Computed values

1. Co6 Ga1 N2 Pd1 (space group P4/mmm): GGA-PBEsol volume per atom 10 Å³/atom
2. Pt1 S2 (space group P6₃mc): PBE+D3(BJ) volume per atom 19 Å³/atom [lab value: Pt1 S2 (P-3m1): volume = 18.26 Å³/atom (diffraction)]
3. galena (PbS), +1.5% equibiaxial strain in (001): GGA-PBE lowest zone-centre optic mode frequency (negative when imaginary) -46.88 1/cm
4. GeSe, sheet: r²SCAN (remark: doubtful: it relaxed to a cell whose proportions differ from the given one's by over 8%) EA 3.4 eV
5. wurtzite HgS (space group P63mc), -2.4% uniaxial strain along [11-20]: PET-MAD-S 1.6 (machine-learned potential) volume per atom 26 Å³/atom [lab value: unstrained HgS (F-43m): volume = 25.05 Å³/atom (diffraction)]
6. Mo1 N2 Zr1 (space group Pnnm): GGA-PBEsol N(E) within ~0.2 eV of E_F 0.461 states/eV per atom
7. Hf2 Mg1 O5 (space group Cmcm), +1.5% strain applied along the [001] axis: GGA-PBE calculated energy band gap 5.1 eV
8. S3 Se1 W2 (space group Pmm2), -1% strain applied along the [001] axis: HSE06@PBE calculated lowest direct bandgap 1.704 eV